{"compound": "Pt2CuAl", "space_group": "Pmmm", "method": "DFT (r2SCAN)", "remark": "without LO-TO splitting", "highest Γ-point phonon frequency [cm⁻¹]": 300}
{"compound": "BePbGe2P4", "space_group": "I-4", "method": "hybrid DFT (HSE06)", "remark": "without LO-TO splitting", "highest Γ-point phonon frequency [cm⁻¹]": 456}
{"compound": "Mo2Rh3Ni", "space_group": "P-6m2", "method": "DFT (PBEsol)", "remark": "without LO-TO splitting", "highest Γ-point phonon frequency [cm⁻¹]": 261}
{"compound": "ScNi4Pb", "space_group": "Cmmm", "system": "on the lattice of ScNi4Ga", "method": "DFT (r2SCAN)", "remark": "without LO-TO splitting", "highest Γ-point phonon frequency [cm⁻¹]": 430}
{"compound": "NaSbOCl4", "space_group": "C2/m", "method": "HSE06+D3(BJ)", "remark": "without LO-TO splitting", "highest Γ-point phonon frequency [cm⁻¹]": 828}
{"compound": "GaPd2Cu", "space_group": "Fm-3m", "method": "DFT (r2SCAN)", "remark": "without LO-TO splitting", "highest Γ-point phonon frequency [cm⁻¹]": 201}
{"compound": "ordered WVGe1.5Si2.5", "space_group": "P4mm", "method": "SevenNet-l3i5 (machine-learned potential)", "remark": "without LO-TO splitting", "highest Γ-point phonon frequency [cm⁻¹]": 463}
{"compound": "YCs2BiSeS3", "space_group": "Pm", "method": "DFT (PBEsol)", "remark": "without LO-TO splitting", "highest Γ-point phonon frequency [cm⁻¹]": 245}
{"compound": "Mg2Sc2Cu", "space_group": "I4/mmm", "system": "uniaxial ε_[100] = -1.5%, ε⊥ = 0", "method": "DFT (PBEsol)", "remark": "without LO-TO splitting", "highest Γ-point phonon frequency [cm⁻¹]": 265}
{"compound": "SbI3Br2Cl6", "space_group": "P-1", "system": "at 6 GPa", "method": "HSE06+D3(BJ)", "remark": "without LO-TO splitting", "highest Γ-point phonon frequency [cm⁻¹]": 406}
{"compound": "Pd7Ir", "space_group": "Fm-3m", "method": "DFT (r2SCAN)", "remark": "without LO-TO splitting", "highest Γ-point phonon frequency [cm⁻¹]": 234}
{"compound": "ordered In0.5Al0.5P0.25As0.75", "space_group": "R3m", "system": "under +3.38% shear between [1-100] and [11-20]", "method": "hybrid DFT (HSE06)", "remark": "without LO-TO splitting", "highest Γ-point phonon frequency [cm⁻¹]": 376}
{"compound": "Cd5ZnS4Se2", "space_group": "P3m1", "method": "DFT (r2SCAN)", "remark": "without LO-TO splitting", "highest Γ-point phonon frequency [cm⁻¹]": 320}
{"compound": "Al5C3N", "space_group": "P63mc", "system": "-2% biaxial strain in the (0001) plane", "method": "DFT (PBEsol)", "remark": "without LO-TO splitting", "highest Γ-point phonon frequency [cm⁻¹]": 866, "lab value": "unstrained Al5C3N (P63mc): highest zone-centre phonon 855 cm⁻¹ (powder, Raman backscattering)"}
{"compound": "AlInSbBi", "space_group": "Pmm2", "method": "DFT (PBEsol)", "remark": "without LO-TO splitting", "highest Γ-point phonon frequency [cm⁻¹]": 289}
{"compound": "ZrTi2AlIn2", "space_group": "I4/mmm", "method": "DFT (PBEsol)", "remark": "without LO-TO splitting", "highest Γ-point phonon frequency [cm⁻¹]": 318}